UPdIn (P-62m): theory against experiment

Lattice constant a. Calculations give 7.163 Å with PBEsol. Experiment gives 7.421 Å (Fe2P type) and 7.414 Å (Fe2P type).

Band gap. Calculations give 0.00 eV with r²SCAN+SOC, 0.00 eV with HSE12, 0.00 eV with LDA, 0.00 eV with r²SCAN, 0.00 eV with OFR2, 0.00 eV with optB88-vdW, 0.00 eV with BEEF-vdW, 0.00 eV with PBEsol, 0.00 eV with HSE06 and 0.00 eV with optB88-vdW+SOC. Measurements give 0 eV (a metal, no gap).

Net moment. Calculations give 0.782 μB/atom with optB88-vdW, 0.803 μB/atom with OFR2, 0.735 μB/atom with LDA, 0.764 μB/atom with HSE12, 0.655 μB/atom with optB88-vdW+SOC, 0.767 μB/atom with PBEsol, 0.869 μB/atom with r²SCAN, 0.776 μB/atom with HSE06, 0.832 μB/atom with r²SCAN+SOC and 0.851 μB/atom with BEEF-vdW. Measurements give 0.1 μB (saturation moment per atom, ZrNiAl type, single crystal, square-up +-++- structure below 8.5 K, neutron diffraction).